DFT results

crystal & symmetry & case & functional & remark & result & measured \\
\hline
PbSn5Te6 & C2/m & - & hybrid DFT (HSE06) & - & theoretical band gap 0.38 eV & - \\
ZrZnAl₂ & P4/mmm, no. 123 & - & hybrid DFT (HSE06) & - & mean atomic volume 16.8 Å3/atom & - \\
AlTe & Fmm2, no. 42 & - & HSE12 & - & theoretical minimum direct energy gap 2.775 eV & - \\
L21 LaAg₂In & - & - & DFT (r2SCAN) & - & mean atomic volume 23.3 Å3/atom & volume 22.90 Å³/atom (diffraction) \\
Zr₃S₂Se₃Te & P3m1, no. 156 & - & rVV10 & - & E_f -1.36 eV/atom & - \\
CdHg₃S₂Te₂ & Amm2, no. 38 & - & hybrid DFT (HSE06) & - & mean atomic volume 30.3 Å3/atom & - \\
ilmenite-type MnNiO₃ & - & (0001) plane strained biaxially by -1% & vdW-DF-cx & - & magnetization M 0.20 μB/atom & unstrained MnNiO3 (R-3): saturation moment per atom 0.088 μB (298 K, room temperature, not ground state) \\
Cd2Zn & C2/m & on the lattice of Au2Zn & WC & - & electronic DOS in a window of about ±0.2 eV centered on the Fermi energy 0.296 states/eV per atom; mean carrier speed at the Fermi energy 13.21 10⁵ m/s & - \\
Cu₂InGaO₄ & P2/m, no. 10 & - & DFT (r2SCAN) & - & theoretical band gap 0.88 eV & - \\
CaPb₂SnTe₄ & P4/mmm, no. 123 & - & DFT (r2SCAN) & - & lattice parameter a 4.566 angstrom; c-axis lattice parameter 13.00 angstrom; crystallographic density D_x 6.640 g/cm^3; average nearest-neighbor distance ⟨d_NN⟩ 3.228 angstrom; d_min(Ca–first shell) 3.228 angstrom; maximum first-shell Ca–neighbour separation r_max 3.254 angstrom & - \\
HfZrO4 & Pc & +1% biaxial strain in the (001) plane & DFT (r2SCAN) & - & static k value 24.8 & Hf0.5Zr0.5O2 (alloy): static permittivity 61 (10 nm film, 1 kHz, zero bias, oxygen-deficient (0.1 s ozone dose), mixed orthorhombic/tetragonal, small-signal capacitance) \\
Li₂GeSe₃ & Imm2, no. 44 & - & BLYP & without LO-TO splitting & highest Γ-point phonon frequency 326 cm⁻¹ & - \\
Au₅Ag & P6̄m2, no. 187 & - & DFT (r2SCAN) & - & ρλ along the c-axis 12.08 10⁻¹⁶ Ω m² & - \\
Cd₂MgS₃ & P6₃mc, no. 186 & - & PET-OMat-S (machine-learned potential) & - & lowest Γ-point phonon frequency excluding acoustic modes (imaginary reported as negative) 28.24 cm⁻¹ & - \\
Mg₃Zr₂ & R3̄m, no. 166 & - & PET-MAD-S 1.6 (machine-learned potential) & - & mean atomic volume 23.3 Å3/atom & - \\
Li₂Ag₂SeS & Pm, no. 6 & - & RPA@r²SCAN & - & excess enthalpy over a mechanical mixture of Pmn21 LiAgS and Pmn21 LiAgSe 5.852 meV atom⁻¹ & - \\
Sr₂SeH₂ & P3̄m1, no. 164 & - & optB88-vdW & - & E_f -1.39 eV/atom & - \\
MgCuInSn & P3m1, no. 156 & - & DFT (PBEsol) & - & elastic stiffness constant C33 123.2 GPa; elastic stiffness constant C44 31.63 GPa; isotropically averaged Drude plasma energy 5.686 eV; in-plane Drude plasma frequency 5.772 eV; Drude plasma energy ħω_p along the c axis 5.510 eV; (ρλ)_avg over directions 15.30 10⁻¹⁶ Ω m² & - \\
Y₂NiAg & Amm2, no. 38 & - & PET-OMat-S (machine-learned potential) & without LO-TO splitting & highest Γ-point phonon frequency 183 cm⁻¹ & - \\
ordered Mg₀.₅Zn₀.₅O & Cmmm, no. 65 & (001) plane strained biaxially by +1% & hybrid DFT (HSE06) & - & theoretical minimum direct energy gap 3.798 eV & Mg0.5Zn0.5O (alloy, P63mc): band gap 4.5 eV (film) \\
A15 V3Ga & Pm-3n & -3% biaxial strain in the (001) plane & PET-MAD-S 1.6 (machine-learned potential) & without LO-TO splitting & highest Γ-point phonon frequency 296 cm⁻¹ & - \\
V4AuC2P & P-6m2 & - & DFT (r2SCAN) & - & electronic DOS in a window of about ±0.2 eV centered on the Fermi energy 0.664 states/eV per atom & - \\
NbRuSi & P6̄m2, no. 187 & keeping the NbRuGe lattice & rev-vdW-DF2 & without LO-TO splitting & highest Γ-point phonon frequency 316 cm⁻¹ & - \\
BeCd₂ZnTe₄ & R3m, no. 160 & - & PBE0 & - & theoretical minimum direct energy gap 2.538 eV & - \\